| compound | space group | case | functional | remark | result | experimental value |
|---|---|---|---|---|---|---|
| Zr-Ir compound ZrIr | Pm-3m | - | SCAN | - | E$_{form}$ -0.96 eV per atom | - |
| MnPSe$_{3}$ | R-3 | based on the r²SCAN-rVV10 crystal structure | G0W0 from r2SCAN+U | - | calculated smallest direct band-gap energy E$_{g}$,dir 2.98 eV | band gap = 2.5 eV |
| galenobismutite (PbBi$_{2}$S$_{4}$) | - | - | B3LYP | it relaxed far from the starting structure | elastic modulus C$_{33}$ 63.2 GPa; elastic modulus C$_{44}$ 16.1 GPa; elastic modulus C$_{66}$ 3.1 GPa | - |
| langasite-type Sr$_{3}$Ga$_{3}$TaSi$_{2}$O$_{14}$ | - | - | r2SCAN+rVV10 | - | a 8.266 Å; unit cell dimension c 5.066 Å | a = 8.293, c = 5.078 Å (diffraction) |
| tetragonal TlInTe$_{2}$ | - | - | HSEsol | - | a 8.442 Å; unit cell dimension c 7.163 Å | a = 8.494, c = 7.181 Å (diffraction) |
| BaMn$_{2}$Sb$_{2}$ (barium manganese antimonide) | I4/mmm | - | PBE+D3 | D3 may have made this false | E$_{form}$ -0.49 eV per atom | - |
| rock-salt BaO | Fm-3m | - | MS2 | - | incompressibility 75 GPa | bulk modulus = 72 GPa (rock salt, 280 K, adiabatic, Hill average of single-crystal constants, ultrasonic pulse) |
| 7M-Ca$_{2}$Ta$_{2}$O$_{7}$ | - | - | r2SCANh | - | mean atomic volume 12.8 Å³ per atom | Ca2Ta2O7 (Fd-3m): volume = 12.67 Å³/atom (diffraction) |
| AlB2-type ScB$_{2}$ | - | - | rVV10 | - | a 3.143 Å; unit cell dimension c 3.536 Å | a = 3.146, c = 3.518 Å (hexagonal) |
| orthorhombic YFeO$_{3}$ | - | - | r2SCANh | without LO-TO splitting | highest-frequency Γ mode without LO–TO splitting 662 cm^-1 | - |
| Zr-Sn compound Zr$_{5}$Sn$_{3}$ | P6$_{3}$/mcm | - | PBE0 | - | E$_{form}$ -0.68 eV per atom | formation enthalpy = -569.6 kJ/mol (direct synthesis calorimetry) |
| cubic Mg$_{2}$Si | - | single point on the r2SCAN geometry | an optimally tuned hybrid | - | calculated smallest direct band-gap energy E$_{g}$,dir 2.41 eV | smallest direct gap = 2.17 eV (roughly, at 77 K, by reflectivity) |
| cubic Laves phase ScCo$_{2}$ | - | - | DFT (r2SCAN) | - | E$_{form}$ -0.28 eV per atom | formation enthalpy = -97.5 kJ/mol (give or take 0.022, by direct synthesis calorimetry) |
| Eu$_{2}$O$_{2}$(SO$_{4}$) | C2/c | - | vdW-DF2 | - | μ$_{spin}$(Eu) 6.08 Bohr magnetons; μ$_{spin}$(O) 0.25 Bohr magnetons | - |
| Gd-Ir compound GdIr$_{2}$ | Fd-3m | - | BLYP | - | mean atomic volume 19.2 Å³ per atom | volume = 17.93 Å³/atom (diffraction) |
| Ba3Tb2P4S16 | Pbcn | - | B3LYP | - | mean atomic volume 27.3 Å³ per atom | volume = 24.74 Å³/atom (293 K, diffraction) |
| FeSi2 | Cmce | - | LAK | - | μ$_{spin}$(Fe) 0.00 Bohr magnetons | - |
| orthorhombic GeS | Pnma | - | revPBE+D3 | D3 may have made this false | static dielectric constant κ 21.6 | static permittivity = 25.1 (along c) |
| gray As | R-3m | - | LAK, Reuss's bound, as under hydrostatic pressure | it relaxed far from the starting structure | incompressibility 12 GPa | bulk modulus = 59 GPa |
| zinc-blende InSb | F-43m | - | hybrid DFT (HSE06) | - | incompressibility 44 GPa | bulk modulus = 48.1 GPa (single crystal, 0 K, ultrasonic pulses) |
| Na$_{2}$W$_{2}$O$_{7}$ (sodium tungsten oxide) | Cmce | - | r2SCAN+D4 | - | E$_{form}$ -2.35 eV per atom | formation enthalpy = -574.8 kcal/mol (298 K) |
| bismuthinite (Bi$_{2}$S$_{3}$) | Pnma | - | DFT (PBEsol) | - | elastic modulus C$_{33}$ 70.7 GPa; elastic modulus C$_{44}$ 33.9 GPa; elastic modulus C$_{66}$ 10.6 GPa | - |
| cubic Laves phase NdPt$_{2}$ | - | - | BEEF-vdW | - | E$_{form}$ -1.03 eV per atom | formation enthalpy = -293.8 kJ/mol, or -1.015 eV/atom (powder, direct synthesis calorimetry) |
| spinel ZnGa$_{2}$O$_{4}$ | - | - | BLYP | - | static dielectric constant κ 12.7 | static permittivity = 10.5 (microwave Hakki-Coleman resonator) |
| tetragonal Heusler Rh$_{2}$FeSn | - | - | B3LYP | - | μ$_{spin}$(Rh) 0.44 Bohr magnetons; μ$_{spin}$(Fe) 3.51 Bohr magnetons | - |
| β-K2SO4-type Tl$_{2}$SeO$_{4}$ | - | - | r2SCAN+rVV10 | - | shear modulus (isotropic average) 9.48 GPa; isotropic Young's modulus 25.9 GPa; polycrystalline Poisson's ratio ν 0.367; elastic modulus C$_{11}$ 53.3 GPa; elastic modulus C$_{12}$ 27.0 GPa; elastic modulus C$_{13}$ 20.5 GPa | - |
| CuNb$_{3}$O$_{8}$ (copper niobium oxide) | P2$_{1}$/c | - | PBE0 | - | a 7.573 Å; b-axis length 5.041 Å; unit cell dimension c 15.449 Å; angle between the a and c axes 107.00 degrees | a = 7.536 Å (powder X-ray diffraction, on the paper's own axes) |
| PrAlO3 | R-3c | - | B3LYP | - | electronic part of the relative permittivity (ε$_{el}$) 4.05 | - |
| KB$_{6}$ (potassium boride) | Pm-3m | - | r2SCAN+D3 | - | a 4.196 Å | a = 4.232 Å (CaB6 type, 300 K, X-ray diffraction) |
| PbB$_{4}$O$_{7}$ | Pmn2$_{1}$ | - | r2SCANh | - | mean atomic volume 8.5 Å³ per atom | volume = 8.58 Å³/atom (293 K, diffraction) |
| LBO (LiB$_{3}$O$_{5}$) | - | - | HSEsol | - | a 8.323 Å; b-axis length 7.300 Å; unit cell dimension c 5.176 Å | a = 8.478, b = 7.398, c = 5.22 Å (98 K, diffraction, on the paper's own axes) |
| BaEr2CuO5 | Pnma | - | r2SCAN0 | 4f levels left out | calculated energy band gap 5.27 eV | - |